Computed values

According to r2SCAN+rVV10, NbTe2Br6 in P-1 has a volume of 34 Å³ per atom.

At the r2SCAN+rVV10 level, AgFeCl6 in P-1 shows a volume of 24 Å³ per atom.

At the r²SCAN level, GdHf3H8 in Pm-3m (remark: the magnetic order is undecided) shows a largest atomic moment of 6.86 μB, a magnetisation of 0.75 T, a size of the spin polarisation at Fermi level of 23 % and a lead of parallel spins over the best other order of 3 meV per magnetic atom.

At the constrained RPA (on r2SCAN's bands without spin) level, MoF3 in Cmmm (bands: r2scan) shows a repulsion U in the frontier d bands by constrained RPA of 6.2 eV, a Hund's coupling J in the frontier d bands by constrained RPA of 0.41 eV, a ratio U/W of the frontier d bands by constrained RPA of 3.58 and a ratio of the cost of moving an electron between two ions to its orbitals' spread by hopping of 4.52.

At the r²SCAN level, Ti3Mo3Ge2C in P-62m shows a net moment of 0.0 μB per atom.

At the DD-r2SCANH with spin-orbit coupling level, Rb2AgIrF6 in Fm-3m shows a calculated band gap of 5.8 eV.

According to r²SCAN, KLaTc2O6 in Pmma has a volume of 12 Å³ per atom.

According to DFT-LDA, LaPtSn in P63/mmc has a volume of 23 Å³ per atom. In experiments on LaPtSn (Pnma), the volume is 23.63 Å³/atom (diffraction).

At the r²SCAN level, Li12BaSr4 in P-6m2 shows an energy of formation of 0.0 eV per atom.

According to r²SCAN, AuInGa in P4/nmm has a volume of 21 Å³ per atom.

According to r²SCAN, Ga3MoO6 in R-3 has a largest atomic moment of 1.28 μB, a magnetisation of 0.00 T and a lead of parallel spins over the best other order of -222 meV per magnetic atom.

According to GGA-PBEsol, Cs2Mo3AsS2 in Amm2 has a calculated band gap of 0.0 eV.